Computed values

TlZnMoO4(OH) in C2/m by r2SCAN+rVV10 -> magnetization M 0.00 μB per atom
Nb₂Be₂B in Fdd2, No. 43 by a learned potential, on a structure that the potential relaxed and DFT didn't -> volume of the MLFF-optimized structure without DFT optimization 11.20 Å^3/atom, energy of formation ΔEf from a machine-learned interatomic potential at the geometry optimized with that potential rather than DFT -0.276 eV/atom, MLIP energy above competing phases (MLIP-relaxed structure, no DFT relaxation) 226 meV atom⁻¹
CsGeI₃ in R3m, No. 160 by r2SCAN+rVV10 (remark: without LO-TO splitting) -> highest phonon wavenumber at q = 0 (without LO–TO splitting) 134 cm-1
PdH in Fm3̄m, No. 225 by PBE -> calculated bandgap energy 0.00 eV [measured: band gap = 0 eV (a metal, no gap)]
IrPS in P2₁3, No. 198 by HSE06 -> magnetization M 0.00 μB per atom
RuSi₂P₂ in Cc, No. 9 by r2SCAN, of the electrons alone, at long wavelengths -> index of refraction 4.012, linear birefringence 0.153
Cu5Al in C2/m by r2SCAN -> magnetization M 0.00 μB per atom
Lu₂S₃ in Pnma, No. 62 by r2SCAN, of the electrons alone, at long wavelengths -> linear birefringence 0.088, index of refraction 2.749
ScTaS₄ in I4̄, No. 82 by r2SCAN (remark: without LO-TO splitting) -> highest phonon wavenumber at q = 0 (without LO–TO splitting) 444 cm-1
RbScP₂O₇ in R3m, No. 160 by PBEsol -> volume per atom 15.1 Å^3/atom
BaSiN₂ in Cmce, No. 64 by r2SCAN -> hole effective mass in the heaviest direction 5.56 m_0, vertical energy spacing from the valence band edge to the next band below 0.38 eV, minimum energy separation to the next conduction band for states near the CBM 0.00 eV, minimum splitting between the top two valence bands near the VBM 0.19 eV, magnitude of the exchange splitting of the conduction band edge 0.00 eV, abs(Ev↑ − Ev↓) 0.00 eV
Sb₃AsO₆ in P1̄, No. 2 by HSE06 -> calculated bandgap energy 3.33 eV
β-ZrNCl by HSE06+D3 -> calculated bandgap energy 2.72 eV [measured: band gap = 3.0 eV]
Ti₂MoRu in Fm3̄m, No. 225 by r2SCAN -> magnetization M 0.00 μB per atom
CaPd₂Zn₂ in I4/mmm, No. 139 by r2SCAN -> flat-surface absorptance averaged over the solar spectrum 30 %, localized surface plasmon resonance quality factor −ε1/ε2 at 633 nm 1.26, reflectance at 633 nm 74 %, visible light transmittance of a film 10 nm thick 39 %, variation of reflectance R with polarisation at 633 nm 2 points, intermediate principal plasma energy normalized to the largest 1
Tl₂Sr₂O₃ in I2₁3, No. 199 by r2SCAN -> density ρ 8.07 g/cm^3, formation energy with respect to competing phases 128 meV atom⁻¹, cohesive energy 4.21 eV/atom